Calculated properties

| Formula | Symmetry | System | Theory | Calculated band gap Eg [eV] | measured |
|---|---|---|---|---|---|
| lithium tantalum oxide (LiTaO3) | Cmcm, #63 | (010)-oriented surface, 7.5 Å film | DFT-LDA | 0.00 | bulk LiTaO3 (R3c): band gap 4.7 eV |
| Ti-Rh-Al compound TiRh2Al3 | - | (110)-oriented slab, about 8 Å thick (on the ordered crystal's own axes) | HSE06 hybrid DFT | 0.00 | - |
| Ti-Co-Pt-Ga compound TiCoPtGa | I-4m2, #119 | (100)-oriented surface, 5.8 Å film | r2SCAN meta-GGA | 0.00 | - |
| ScTiIrNi | F-43m | (110) surface, 10.9 Å film | HISS+SOC | 0.00 | - |
| RbCsBr2F12 | R-3m, #166 | - | DFT (PBEsol) | 3.96 | - |
| Zr-Au compound ZrAu2 | I4/mmm, #139 | - | optB86b-vdW | 0.00 | - |
| hafnium germanide (Hf3Ge2) | P4/mbm, #127 | - | HSE06 hybrid DFT | 0.00 | band gap 0 eV (metallic, no gap) |
| SnAs | I4mm | (100) surface, 9.9 Å film | LDA+SOC | 0.00 | - |